DFT results

## rocksalt barium polonide, (110) surface plane, film 5.0 angstroms in thickness
hybrid DFT (HSE06) results
theoretical E_g^dir: 2.689 eV

## 16H polytype of cadmium(II) iodide [P6_3mc], two-dimensional structure, 3-layer-thick film
HSE06+D3 results
theoretical E_g^dir: 3.539 eV
observed: CdI2 (4-layer polytype, P-3m1): smallest direct gap = 3.6 eV (film, 150 nm, 295 K, optical absorption)

## InGaS2 [Cm], two-dimensional structure, 2-layer-thick film
HSE06+D3 results
theoretical E_g^dir: 3.095 eV

## Ca2Zr3O8 [C2/m], (100) surface plane, film 5.2 angstroms in thickness
DFT (PBEsol) results
theoretical E_g^dir: 3.690 eV

## CsAuClF2 [C2/m], (100) surface plane, film 9.4 angstroms in thickness
HSEsol results
theoretical E_g^dir: 2.394 eV

## AuO [P21/c], (110) surface, 14.0 Å film
HISS results
theoretical E_g^dir: 1.174 eV

## In2GaPSb2 [I-4m2], (100) surface plane, film 10.9 angstroms in thickness
DFT (r2SCAN) results
theoretical E_g^dir: 0.714 eV

## TiGeTe4 [Cmc2_1], two-dimensional structure, 2-layer-thick film
HSE06+D3(BJ) results
theoretical E_g^dir: 0.969 eV
m_h* (harmonic average over directions): 0.663 m_0

## Sr2ZrSnO6 [P21/c]
HISS results
theoretical E_g^dir: 7.042 eV

## scrutinyite (lead(IV) oxide), (010) surface plane, film 5.9 angstroms in thickness
r2SCAN+rVV10 results
theoretical E_g^dir: 0.844 eV

## LiBaInCl6 [P312], (11-20) surface, 6.6 Å film
HISS results
theoretical E_g^dir: 5.350 eV

## CoPSe [Pca21], (100) surface, 11.0 Å film
HISS results
theoretical E_g^dir: 1.480 eV